{"compound": "BiSn", "space_group": "Cmce", "method": "DFT-PBE", "calculated E_gap [eV]": 0.00}
{"compound": "half-Heusler NiScSb", "method": "r2SCANh", "calculated E_gap [eV]": 0.65, "experimental value": "band gap = 0.38 eV (Arrhenius fit of resistivity)"}